## beta-GaS (P63/mmc), sheet, 4 layers
r2SCAN+D3(BJ)-ATM results
cleavage energy: 0.2 J/m²

## bismuth fluoride (BiF3) (Pnma, orthorhombic), (100)-oriented surface, 9.8 Å film
WC results
calculated smallest direct gap: 4.321 eV

## ordered Ga0.5Al0.5N (P3m1, trigonal), (11-20)-oriented surface, 9.4 Å film
PET-OMAD-S (machine-learned potential) results
surface energy: 2.1 J/m²

## LuLaTe6, ultrathin sheet
GGA-PBE results
mean distance to the nearest neighbour: 3.109 Å
height between the outermost atoms: 9.329 Å
lattice constant a: 6.173 Å
lattice constant b: 6.175 Å
mean distance from La to its 9 nearest neighbours: 3.311 Å
mean distance from Lu to its 9 nearest neighbours: 3.278 Å

## β-tin (I4_1/amd, tetragonal), (100)-oriented surface, 17.5 Å film
GGA-PBEsol results
work function: 4.1 eV
measured: work function = 4.4 eV ((100) face)

## InAl5P3As3 (Cm, monoclinic)
MACE-MPA-0 (machine-learned potential) results
lowest optical phonon at the zone centre (negative if imaginary): 82.27 cm⁻¹

## ordered AlSe0.5S0.5 (P6_3mc, hexagonal), ultrathin sheet, 1 layer
r2SCAN+D4 results
electron affinity: 3.9 eV

## Ni3Ru (Pmmn, orthorhombic), (100)-oriented surface, 8.2 Å film
GGA-PBEsol results
work function: 5.2 eV

## ordered AlTe0.5Se0.375S0.125, ultrathin sheet
GGA-PBEsol results
remark: doubtful: the cell and its end members may not have kept one structure
energy of mixing from Al2TeSe and Al2TeS as such sheets: -0.619 meV/atom

## Te (Cmmm), (100) surface, 4.5 Å film
r²SCAN results
work function: 4.4 eV
measured: Te (phase not stated): work function = 4.95 eV (listed as electronic, not thermal, work function)

## PtRhO4 (Cmmm, orthorhombic), (010)-oriented surface, 6.4 Å film
GGA-PBEsol results
density of states within about 0.2 eV of the Fermi level: 0.655 states/eV per atom

## Sn2AuCoHf2 (R3m, rhombohedral), neutral Hf vacancy (4-fold site), 24-atom cell, from the pure elements
GGA-PBEsol results
formation energy: 3.6 eV

## MgAl2O4 spinel (Fd-3m), neutral Mg vacancy, 28-atom cell
GGA-PBE results
net spin moment of the cell: 2 μB
largest spin moment on one atom: 0.381 μB

## Ta2Se8I (I422, tetragonal), substitutional Te on the I site, 1 in 4
r²SCAN results
calculated gap between filled and empty levels: 0.000 eV

## luzonite-type In0.25Ga0.75As, neutral As vacancy, 32-atom cell
GGA-PBE results
mean outward shift of the defect site's first shell of neighbours: -0.230 Å
largest shift of a host atom: 0.917 Å

## Ti2NP (R-3m, rhombohedral), (11-20)-oriented surface, 7.9 Å film
LDA results
remark: doubtful: it includes the strain energy of another functional's geometry
surface energy: 2.2 J/m²

## ordered Ga0.75Al0.25P0.5As0.5 (R3m, rhombohedral), neutral P on the Ga site (next to 3 As and 1 P), 32-atom cell, from the pure elements
revPBE results
remark: doubtful
formation energy: 2.3 eV

## Ti5HfN6 (C2/m, monoclinic), (100)-oriented surface, 4.5 Å film
LDA results
density of states within about 0.2 eV of the Fermi level: 0.492 states/eV per atom

## strontium (Sr) (Im-3m, cubic), (001)-oriented surface, 21.0 Å film
PET-OMat-S (machine-learned potential) results
surface energy: 0.3 J/m²

## HgCd2SeTe2 (P3m1, trigonal), substitutional Bi on the Se site, 1 in 4
GGA-PBEsol results
substitution energy: 2.0 eV

## SrCuP (P63/mmc), neutral Cu interstitial, 24-atom cell
SCAN results
density of states within about 0.4 eV of the Fermi level: 0.191 states/eV per atom

## ordered Cd0.25Hg0.25Zn0.5S (P3m1, trigonal), (11-20)-oriented surface, 9.8 Å film
HSE06@PBE results
calculated band gap: 2.6 eV

## RhSi (P21/c)
GGA-PBE results
volume: 13 Å³ per atom
measured: volume = 13.04 Å³/atom (diffraction)

## ordered PbZr0.5Ti0.5O3 (Pmm2, orthorhombic), substitutional Cl on the O site (next to 2 Ti), 1 in 24
SevenNet-l3i5+D3(BJ) (machine-learned potential) results
substitution energy: 1.8 eV

## AlCuAsI (R3m, rhombohedral), ultrathin sheet, 4 layers
PBE+D3(BJ) results
cleavage energy: 0.6 J/m²

## SnTi3 (Pm-3m, cubic), (111)-oriented surface, 7.2 Å film
revPBE results
work function: 3.7 eV

## TaWO4 (Cmmm), (010) surface, 10.6 Å film
GGA-PBEsol results
remark: doubtful
density of states within about 0.2 eV of the Fermi level: 0.412 states/eV per atom

## Li4C2PN3 (Amm2), (110) surface, 4.0 Å film
HSE06@PBE results
electron affinity: 1.4 eV

## ordered Cd0.25Zn0.75O (P3m1, trigonal), (11-20)-oriented surface, 5.0 Å film
GGA-PBE results
mean distance to the nearest neighbour: 1.945 Å
distance between the film's outermost nuclei: 3.732 Å
shortest distance between two atoms: 1.875 Å

## Bi2InSbS6 (Cm), sheet, 1 layer
HSE06@PBE results
calculated band gap: 2.0 eV

## rock-salt nickel(II) oxide, (110)-oriented surface, 5.7 Å film
rigid-ion Morse (force field) results
surface energy: 2.1 J/m²

## SnPbO2, ultrathin sheet
BLYP results
remark: doubtful
electron affinity: 1.2 eV